Computed values

La₂BiO₂ (No. 139), under +2.25% shear between [001] and [100] by PET-OMAD-S (machine-learned potential) -> strain energy E_s 0.481 meV atom⁻¹, σ_shear 0.350 GPa
Sn₂O₃ (No. 12), +1% (001) biaxial strain by rVV10 -> strain energy E_s 1.114 meV atom⁻¹, mean biaxial stress (tension positive) 1.108 GPa
KLaTi2O6 (C2/m) by DFT-LDA -> enthalpy of formation -3.27 eV/atom
Li₂YInSeS₃ (No. 6) by r2SCAN meta-GGA -> theoretical direct band gap 1.663 eV
Heusler FeCo₂Ga, +0.8% (001) biaxial strain by r2SCAN meta-GGA -> total magnetic moment per atom 1.30 μB/atom; vs measured: unstrained FeCo2Ga (Fm-3m): saturation moment per atom = 1.292 μB
K₆AgAuO₂ (No. 187) by WC (remark: doubtful: it includes the strain energy of another functional's geometry) -> enthalpy of formation -0.59 eV/atom
BiTiO3 (R-3c) by vdW-DF-cx (remark: doubtful: it includes the strain energy of another functional's geometry) -> enthalpy of formation -2.23 eV/atom
Ca₂HgSSe₂ (No. 36) by DFT (PBEsol) -> enthalpy of formation -1.31 eV/atom
CaCdHgF₆ (No. 44) by r2SCAN meta-GGA (remark: without LO-TO splitting) -> top zone-centre optical mode 381 cm-1
HfRh₂Pt (No. 123) by TASK -> N(E) within ~0.2 eV of E_F 0.630 states/eV per atom, Fermi velocity averaged over the Fermi surface 5.025 10⁵ m/s
monoclinic CoAs₂, -1% [010] uniaxial strain by r2SCAN meta-GGA -> maximum first-shell Co–neighbour separation r_max 2.397 Å, average transverse strain 0.159 %
ScInAl₂N₄ (No. 12), -0.8% (100) biaxial strain by DFT (PBEsol) (remark: without LO-TO splitting) -> top zone-centre optical mode 662 cm-1
YTeO (No. 64) by DFT (PBEsol) -> average volume per atom 20.2 Å³/atom
Sc₄SnO₈ (No. 12) by rigid-ion Morse (force field) (remark: doubtful: it relaxed to a cell whose proportions differ from the given one's by over 8%) -> Voigt–Reuss–Hill shear modulus 53.25 GPa, Hill-averaged Young's modulus 140.5 GPa, VRH Poisson's ratio 0.319, polycrystalline P-wave velocity 7.110 km s⁻¹, transverse wave speed c_T in a polycrystalline solid 3.666 km s⁻¹, Debye temperature from elastic constants 510.1 K
SrS2 (Immm) by HSE06 hybrid DFT -> average volume per atom 26.7 Å³/atom
InVO₂ (No. 166) by r2SCAN meta-GGA -> lowest optical-branch frequency at the BZ center (negative for an imaginary mode) 62.19 cm-1
RbNaO (No. 216) by vdW-DF-cx (remark: doubtful) -> hole conductivity effective mass (directional harmonic mean) 3.089 m_e
Hf₅Zr₃O₄ (No. 8) by HSE06 hybrid DFT -> average volume per atom 15.5 Å³/atom
KLi₂Sb (No. 38) by r2SCAN meta-GGA -> m_e* 0.25 m_e
VPt₃Zn₂ (No. 123) by DFT (PBEsol) (remark: without LO-TO splitting) -> top zone-centre optical mode 283 cm-1
VO₂(R), P = 4.5 GPa by AM05 -> theoretical electronic band gap 0.00 eV; vs measured: VO2 (monoclinic) at ambient pressure: band gap = 0.7 eV (semiconducting phase below 68 C)
TiNi (P4/nmm) by HSE06 hybrid DFT -> enthalpy of formation -0.26 eV/atom; vs measured: TiNi (Pm-3m): formation enthalpy = -62.19 kJ/mol, or -0.3223 eV/atom (solution calorimetry in liquid Al)
Ag4Cl3Br (I-42m) by DFT (PBEsol) -> average volume per atom 26.3 Å³/atom
NaAuS₃ (No. 15) by HSEsol -> lowest optical-branch frequency at the BZ center (negative for an imaginary mode) -27.42 cm-1